Calculated properties

HSE06 gives the cesium copper hydride CsCu₂H₃ (Cmcm) a computed least direct gap of 2.64 eV.

r2SCAN predicts that the strontium manganese oxide SrMn₂O₄ (I4₁/a) has a formation energy of -2.43 eV/atom.

r2SCAN predicts that the cesium nickel manganese fluoride Cs₂NiMnF₆ (R3̄m) has a formation energy of -2.79 eV/atom.

r2SCAN gives NaInSeS (R3m) a net magnetic moment of 0.00 μB/atom.

PBE gives LaRhAs (P63/mmc) a volume of 22.2 Å³/atom. In the lab, LaRhAs (I41md) shows a volume of 21.84 Å³/atom (diffraction).

r2SCAN predicts that the titanium tungsten carbide TiW₄C₅ (R3̄m) has a volume of 10.2 Å³/atom.

r2SCAN predicts that YNiC (P42/mmc) has a formation energy of -0.47 eV/atom.

PBE gives C15 TaCo2 (Fd-3m) a formation energy of -0.23 eV/atom.

r2SCAN predicts that the cobalt oxide Co₃O₄ (P6₃mc) has a formation energy of -1.25 eV/atom. When Co3O4 (Fd-3m) is measured, the formation enthalpy is -854 kJ/mol, or -1.26 eV/atom (298 K).

HSE06 predicts that Ag(NO₂)₂ (C2/m) has a computed band gap of 0.69 eV.

HSE06 predicts that the silver tin telluride Ag₂SnTe₃ (Cc) has a computed least direct gap of 0.48 eV, a density of 5.86 g/cm³ and an energy above competing phases of -22 meV/atom.

r2SCAN gives the lutetium platinum phosphide LuPtP (P6̄2m) a net magnetic moment of 0.00 μB/atom.

PBE gives Rb₃BO₃ (Cmcm) a density of 3.34 g/cm³ and a cohesive energy of 4.39 eV/atom.

r2SCAN+U gives MgTi2O4 (I41/a) a density of 3.89 g/cm³ and an energy above competing phases of -23 meV/atom. Experiment gives MgTi2O4 (spinel, Fd-3m) a density of 4.05 g/cm³ (pycnometry).

r2SCAN+rVV10 predicts that DyWO₄Cl (C2/m) has a density of 6.19 g/cm³ and an energy above competing phases of 3 meV/atom.

r2SCAN+U predicts that manganochromite (MnCr₂O₄) has a largest atomic moment of 4.02 μB and a magnetisation of 0.15 T. Measurements on it find a saturation moment per atom of 0.171 μB (spinel).